- rhombohedral InGaNSb (space group R3m, No. 160), uniaxially strained by -0.8% along [0001]: DFT (PBEsol) (remark: doubtful) avg. Fermi velocity v_F 4.103 10⁵ m/s, E_strained − E_unstrained 0.331 meV/atom
- Hf2Nb2CrN5 (space group R3m): SevenNet-0 (machine-learned potential) lowest zone-centre optic mode frequency (negative when imaginary) 55.56 cm^-1
- monoclinic Ta2S5 (space group C2/m, No. 12): HSE06 hybrid DFT computed smallest direct gap 0.629 eV
- ScGaN2 (space group P3m1): rSCAN CBM effective mass 0.22 m₀
- rhombohedral HgIn (space group R-3m, No. 166), (0001) biaxial strain, ε = -2.4%: r²SCAN+SOC computed energy band gap 0.00 eV [lab value: unstrained HgIn (R-3m): band gap 0 eV (a metal, no gap)]
- trigonal TiSiC2 (space group P3m1, No. 156): r2SCAN meta-GGA (remark: doubtful: it includes the strain energy of another functional's geometry) formation energy from the elements -0.28 eV per atom
- orthorhombic Ta2O5 (space group Pmm2, No. 25), (001) biaxial strain, ε = -2%: r2SCAN meta-GGA cell volume per atom 12.1 Å³ per atom [lab value: unstrained Ta2O5 (Pmmm): volume 12.73 Å³/atom (diffraction)]
- tetragonal Cr2TeO6 (space group P42/mnm, No. 136), (001) biaxial strain, ε = +0.75%: DFT (PBE) (remark: not the ground state; doubtful) E_strained − E_unstrained 1.111 meV/atom